Crystal, Space group, Theory, Remark, Formation energy [eV/atom], expt.
ordered ScAs₀.₂₅P₀.₇₅, "Pm-3m, No. 221", PET-OMAD-S (machine-learned potential), -, -1.51, -
Ru₂GeHf, "P4/mmm, No. 123", DFT-PBEsol, -, -0.54, -
YGaN2, P3m1, PET-OMAD-S (machine-learned potential), -, -0.94, -
half-Heusler TiNiSi, -, DFT-PBE, -, -0.77, -
VWN, "P4/nmm, No. 129", DFT-PBEsol, -, -0.47, -
CaSi₂, "I4/mmm, No. 139", MACE-MPA-0 (machine-learned potential), -, 0.05, "CaSi2 (6-layer polytype, R-3m): formation enthalpy = -113.4 kJ/mol (powder, 298 K, Knudsen effusion mass spectrometry and microbalance)"
YCu, Pm-3m, AM05, -, -0.17, "formation enthalpy = -39 kJ/mol, or -0.2 eV/atom"
GaSbBP3, P3m1, DFT-PBEsol, -, 0.10, -
Ti2CuAl, P3m1, DFT-r2SCAN, -, -0.10, -
Nb₂CGa MAX phase, "P6₃/mmc, No. 194", SevenNet-l3i5 (machine-learned potential), -, -0.55, -
ZnTe, "R3m, No. 160", PET-OMat-S (machine-learned potential), -, -0.48, "ZnTe (zincblende, F-43m): formation enthalpy = -120.5 kJ/mol (298 K)"
LiO₃Br, "R3m, No. 160", DFT-PBE, doubtful: it includes the strain energy of another functional's geometry, -0.47, "LiO3Br (phase not stated): formation enthalpy = -356.4 kJ/mol, or -0.7388 eV/atom (single crystal, 298 K)"
Cu3Ir, Pm-3m, PET-MAD-S 1.6 (machine-learned potential), -, 0.07, -
GaB3P4, P-43m, DFT-PBEsol, -, -0.22, -
vacancy-ordered double perovskite Cs₂TeCl₆, -, DFT-PBE, -, -1.39, -
LiPO₃, "R-3c, No. 167", SevenNet-l3i5+D3(BJ) (machine-learned potential), -, -2.10, "LiPO3 (monoclinic, P2/c): formation enthalpy = -1254.8 kJ/mol (298 K)"
BeZnS2, P-4m2, DFT-PBEsol, -, -0.94, -
Ta₂NbN₃, "P-6m2, No. 187", DFT-r2SCAN, doubtful: it includes the strain energy of another functional's geometry, -1.36, -
HfWRuC, "P-6m2, No. 187", optB86b-vdW, doubtful: it includes the strain energy of another functional's geometry, -0.31, -
ScAlN2, P-4m2, PET-MAD-S 1.6 (machine-learned potential), -, -1.66, -
TiWCo₆, "P-6m2, No. 187", DFT-PBEsol, -, -0.23, -
LuPO₃, "R-3c, No. 167", DFT-PBEsol, -, -2.11, -
WSiC₂, "P-4m2, No. 115", vdW-DF-cx, -, 0.30, -
Sc₂InAlN₄, "R-3m, No. 166", DFT-PBEsol, -, -1.26, -
zircon-type LuPO₄, "I4₁/amd, No. 141", DFT (LDA), -, -3.32, "formation enthalpy = -1956 kJ/mol (powder, 298.15 K, oxide-melt solution calorimetry)"
Zr₃TaC₄, "Pm-3m, No. 221", DFT-PBE, -, -0.89, -
WAlC₂, "P3m1, No. 156", revTPSS, doubtful: it includes the strain energy of another functional's geometry, 0.32, -
BP, P-6m2, WC, -, 0.81, "BP (phase not stated): formation enthalpy = -27.6 kcal/mol (298 K, crystalline, fluorine bomb calorimetry)"
ZnCd3O4, Pm-3m, DFT-PBE, -, -1.00, -
Mo₂CSi, "Pmm2, No. 25", DFT-PBE, -, -0.02, -
cubic LaH₂, -, PET-MAD-S 1.6 (machine-learned potential), -, -0.71, "formation enthalpy = -201.3 kJ/mol (cubic, 298 K)"
Sc₂InN₃, "P-3m1, No. 164", optB88-vdW, -, -1.58, -